When MgNi2O3 (space group C2/m) is calculated with PBEsol, the average volume per atom is 9 A^3/atom.
We ran r2SCAN on Ga4N3As (space group P3m1) and found that its average volume per atom is 14 A^3/atom.
When HfVC (space group Pmn2<sub>1</sub>) is calculated with BEEF-vdW, the average volume per atom is 14 A^3/atom.
When KRbSnCl<sub>6</sub> (space group P3m1) is calculated with r2SCAN, the average volume per atom is 29 A^3/atom.
We ran HSE06 on Mg<sub>2</sub>SiO<sub>4</sub> (space group Cmc2<sub>1</sub>) (under 20 GPa pressure) and found that its average volume per atom is 8 A^3/atom. Measurements on Mg2SiO4 (Pnma) at ambient pressure find a volume of 10.34 Å³/atom (diffraction).
When MnGa (space group P2<sub>1</sub>3) (under 15 GPa pressure) is calculated with SOGGA, the average volume per atom is 12 A^3/atom.
When AgIF<sub>6</sub> (space group Fm-3m) is calculated with PBEsol, the average volume per atom is 21 A^3/atom.
We ran PET-MAD-S 1.6 (machine-learned potential) on CsYHgF<sub>6</sub> (space group P312) (+1% uniaxial deformation along [0001]) and found that its average volume per atom is 23 A^3/atom.
We ran PBEsol on BaCaS<sub>2</sub> (space group R-3m) (under biaxial strain of +0.8% in the (0001) plane) and found that its average volume per atom is 27 A^3/atom.
When Ag2CdSnBr6 (space group R3) is calculated with PET-MAD-S 1.6 (machine-learned potential), the average volume per atom is 30 A^3/atom.
When chalcopyrite CuBS<sub>2</sub> is calculated with r2SCAN+D3(BJ)-ATM, the average volume per atom is 14 A^3/atom.
We ran PBEsol on WRuAl (space group P3<sub>1</sub>12) and found that its average volume per atom is 14 A^3/atom.